Calculated properties

[B3LYP] half-Heusler CoTiSb, at 8 GPa: computed energy gap = 2.1 eV
[DFT-r2SCAN] B2 AgMg (Pm-3m), +2.4% biaxial strain in the (110) plane: computed energy gap = 0.0 eV [measured: unstrained AgMg (Pm-3m): band gap = 0 eV (metallic, no gap)]
[HSE06@PBE] cubic TaKO₃, -4.5% uniaxial strain along [001]: computed energy gap = 3.9 eV [measured: unstrained TaKO3 (Pm-3m): band gap = 3.5 eV (powder, diffuse reflectance)]
[HSEsol] rhombohedral GaScN₂ (R-3m): computed energy gap = 2.6 eV
[PBE+D3(BJ)] fcc Ca (Fm-3m), -1.5% biaxial strain in the (001) plane: computed energy gap = 0.0 eV [measured: unstrained Ca (Fm-3m): band gap = 0 eV (a metal, no gap)]
[r2SCAN+D4] Ga4P3N (P-43m) (remark: doubtful: the gap is so narrow that the bands may be crossed or inverted): computed energy gap = 0.1 eV
[DFT-PBE] InScN2 (P-4m2): computed energy gap = 1.2 eV
[GW (G0W0@PBE)] B2 KBr: computed energy gap = 6.4 eV [measured: KBr (Fm-3m): band gap = 7.6 eV]